Calculated properties

CdHf$_5$ [P4/mmm], +1% uniaxial strain along [100]
functional: PBEsol
volume: 21.3 Å³/atom

Al$_9$Ti$_2$Y [P$\bar{3}$m1]
functional: PBEsol
volume: 16.5 Å³/atom

NaTi2BiO6 [R3]
functional: TM
volume: 11.7 Å³/atom

HgCdSe$_2$ [Cm]
functional: Stillinger-Weber (force field)
volume: 27.9 Å³/atom

Na$_2$KPOS$_3$ [Cm], +1.5% biaxial strain in the (001) plane
functional: MACE-MPA-0 (machine-learned potential)
volume: 23.3 Å³/atom

MgTe [C2/m]
functional: PET-OMAD-S+D3(BJ) (machine-learned potential)
volume: 29.9 Å³/atom
measured: MgTe (P63mc): volume 32.42 Å³/atom (diffraction)

Al$_2$In$_3$Sb$_5$ [R3m]
functional: PBEsol
volume: 32.4 Å³/atom

Zr6WPt [I4/mmm], at 3 GPa
functional: EAM (force field)
remark: doubtful: it relaxed to a cell whose proportions differ from the given one's by over 8%
volume: 20.7 Å³/atom

Ba2NH [P-3m1]
functional: r2SCAN+D3(BJ)
volume: 22.5 Å³/atom
measured: Ba2NH (R-3m): volume 23.97 Å³/atom (293 K, diffraction)

lithium niobate-type ZnGeO$_3$
functional: HSE06
volume: 9.5 Å³/atom

Ag$_2$TeI$_4$ [I4/m], +0.8% biaxial strain in the (100) plane
functional: MACE-MPA-0 (machine-learned potential)
volume: 40.9 Å³/atom

InAlTi$_6$N$_2$ [Fm$\bar{3}$m]
functional: OFR2
volume: 14.1 Å³/atom

Co$_2$Cr [Immm]
functional: MACE-MPA-0 (machine-learned potential)
volume: 10.7 Å³/atom

CdZnO$_2$ [P4/mmm], +3.6% uniaxial strain along [001]
functional: MACE-MPA-0 (machine-learned potential)
volume: 12.2 Å³/atom

GaAuCuCa$_2$ [Cm]
functional: r2SCAN+D4+SOC
volume: 21.3 Å³/atom

CuSr$_2$O$_2$I [R$\bar{3}$m]
functional: PBEsol
volume: 23.4 Å³/atom